First-principles data

GaV4S8 [F-43m]
functional: r2SCAN+D4
lattice constant a: 9.660 Å
lab value: a = 9.661 Å (300 K, X-ray powder diffraction)

GdPd [#63]
functional: PBE
lattice constant a: 3.800 Å
lattice constant b: 10.724 Å
lattice constant c: 4.565 Å
lab value: a = 3.736, b = 10.55, c = 4.548 Å (diffraction, on the paper's own axes)

RhGe [#62]
functional: r2SCAN0
lattice constant a: 5.640 Å
lattice constant b: 3.221 Å
lattice constant c: 6.432 Å
lab value: a = 5.7, b = 3.25, c = 6.48 Å (diffraction, on the paper's own axes)

SrHfO3 [#62]
functional: r2SCAN+rVV10
lattice constant a: 5.780 Å
lattice constant b: 8.142 Å
lattice constant c: 5.753 Å
lab value: a = 5.765, b = 8.134, c = 5.752 Å (powder, neutron diffraction, on the paper's own axes)

Mo2BC [#63]
functional: HSE06+D3
lattice constant a: 3.049 Å
lattice constant b: 17.148 Å
lattice constant c: 3.014 Å

Sc5Ga3 [#193]
functional: r²SCAN
lattice constant a: 8.075 Å
lab value: a = 8.067, c = 6.036 Å (Si3Mn5 type)

NaAlGe [#129]
functional: BLYP
lattice constant a: 4.264 Å
lattice constant c: 7.489 Å
lab value: a = 4.163, c = 7.415 Å (anti-PbFCl type, single crystal, single-crystal XRD)

CsCl-type IrAl
functional: BLYP
lattice constant a: 3.051 Å
lab value: a = 2.983 Å (powder)